Calculated properties

We ran hybrid DFT (HSE06) on Al1 Mg2 Na1 Te4 [I-42m] (at the lattice parameters of Mg2AgAlTe4) and found that its theoretical E$_g$ is 3.40 eV.

When VRb$_2$Br$_4$I$_2$ [C2/m] is calculated with mTASK, the total magnetic moment per atom is 0.11 μB per atom.

Measurements on unstrained SnS (alpha-SnS, orthorhombic Pnma) find a smallest direct gap of 1.39 eV (single crystal, 27 K, spectroscopic ellipsometry). When SnS [P6$_3$mc] (lattice fixed to that of SnSe) is calculated with rVV10, the theoretical minimum direct band gap is 0.412 eV.

When Bi$_2$MgSrK$_2$ [P$\bar{4}$m2] is calculated with mBJ, the theoretical minimum direct band gap is 1.285 eV.